{"formula": "Ge4SSe2Te", "sg": "Pm", "xc": "rVV10", "electron effective mass [m_e]": 0.27}
{"formula": "Ba5Se4Te", "sg": "Immm", "xc": "DFT (r2SCAN)", "formation energy [eV/atom]": -2.32}
{"formula": "BiOsSe(010) surface", "sg": "#14", "case": "6.4 Å thin film", "xc": "TPSS", "electron affinity [eV]": 4.28}
{"formula": "Cu₅Ni₆Ta(001) surface", "sg": "#10", "case": "12.2 Å thin film", "xc": "DFT-PBEsol", "surface energy [J/m2]": 1.93}
{"formula": "Ge₉C(010) surface", "sg": "#8", "case": "3.9 Å thin film", "xc": "DFT-PBEsol", "density of states within about 0.2 eV of the Fermi level [states/eV per atom]": 0.246}
{"formula": "ordered PbSe₀.₇₅Te₀.₂₅(100) surface", "sg": "#44", "case": "9.3 Å thin film", "xc": "DFT (r2SCAN)", "ionization potential [eV]": 4.52}
{"formula": "In5As2Sb3", "sg": "C2/m", "case": "neutral Sb-on-In antisite (site 3 of 3), 30-atom cell, from the pure elements", "xc": "DFT (LDA)", "remark": "doubtful: it includes the strain energy of another functional's geometry", "formation energy [eV]": 0.16}
{"formula": "SrCa3Ge2", "sg": "Pmc21", "case": "(010) surface, 9.0 Å film", "xc": "DFT (r2SCAN)", "surface energy [J/m2]": 0.66}
{"formula": "elemental silicon(311) surface", "case": "16.4 Å slab, dangling bonds saturated with H", "xc": "LAK", "calculated band gap [eV]": 1.49, "observed": "bulk Si (diamond structure, Fd-3m): band gap = 1.1 eV (0 K)"}
{"formula": "alpha-cristobalite germanium(IV) oxide", "case": "Ga_Ge, on 1 of 8 sublattice sites", "xc": "OFR2", "remark": "doubtful: it includes the strain energy of another functional's geometry", "substitution energy [eV]": 2.03}
{"formula": "PtRh₂Ru", "sg": "#119", "xc": "HSE03", "density of states within about 0.2 eV of the Fermi level [states/eV per atom]": 0.970, "mean Fermi velocity [10⁵ m/s]": 5.361}
{"formula": "InAlTe2", "sg": "R3m", "case": "(11-20) surface, 8.1 Å film", "xc": "hybrid DFT (HSE06)", "calculated band gap [eV]": 0.75}
{"formula": "ordered Ga₀.₆Al₀.₄P(100) surface", "sg": "#5", "case": "17.2 Å thin film", "xc": "DFT (LDA)", "electron affinity [eV]": 3.69}
{"formula": "AlGa₅N₃As₃", "sg": "#157", "xc": "DFT-PBEsol", "volume [Å³/atom]": 16.4}
{"formula": "FrKAu4P2", "sg": "I-4m2", "case": "neutral P interstitial, 32-atom cell", "xc": "DFT-PBEsol", "calculated widest gap near the Fermi level [eV]": 0.241, "calculated gap between filled and empty levels [eV]": 0.000}
{"formula": "ordered Hf₀.₅Ti₀.₅O₂", "sg": "#109", "xc": "DFT-PBEsol", "formation energy [eV/atom]": -3.28, "observed": "HfTiO4 (orthorhombic alpha-PbO2 type, disordered, Pbcn): formation enthalpy = -2034 kJ/mol, or -3.513 eV/atom (powder, 298 K, oxide-melt solution calorimetry with tabulated oxide enthalpies)"}
{"formula": "Ru7Rh2Ni", "sg": "P3m1", "case": "Pt substituting for Rh (next to 6 Rh and 6 Ru), 16.7% Pt", "xc": "hybrid DFT (HSE06)", "density of states within about 0.4 eV of the Fermi level [states/eV per atom]": 0.728}
{"formula": "InSbGeTe₄", "sg": "#160", "case": "2D slab, 1L", "xc": "rev-vdW-DF2", "electron effective mass [m_e]": 0.24}
{"formula": "W₃V₂C₂N₃", "sg": "#156", "case": "Mo_W (site 3 of 3), on 1 of 12 sublattice sites", "xc": "DFT-PBEsol", "substitution energy [eV]": -0.20}
{"formula": "In₃Cu₃Ni₄", "sg": "#164", "case": "Au_Cu (6-fold site), on 1 of 9 sublattice sites", "xc": "PET-MAD-S 1.6 (machine-learned potential)", "substitution energy [eV]": -0.20}
{"formula": "CuAg₆", "sg": "#139", "case": "V_Ag[0] (site 2 of 3), 35-atom simulation cell, Cu-rich chemical potentials", "xc": "DFT-PBEsol", "formation energy [eV]": 1.03}
{"formula": "AgNbHf₂", "sg": "#123", "case": "V_Nb[0], 32-site supercell, all Δμ = 0 relative to the elemental phases", "xc": "DFT (r2SCAN)", "formation energy [eV]": 2.11}
{"formula": "Zr₃S₄Se₂", "sg": "#164", "case": "vanadium-on-Zr substitution (next to 6 S), dopant: V, 8.33%", "xc": "DFT (LDA)", "net spin moment of the cell [μB]": 1.007, "largest spin moment on one atom [μB]": 1.059}
{"formula": "La5Ge2Te", "sg": "Fmmm", "case": "neutral Ge vacancy (site 1 of 2), 32-atom cell, from the pure elements", "xc": "DFT (LDA)", "remark": "doubtful: it includes the strain energy of another functional's geometry", "formation energy [eV]": 2.68}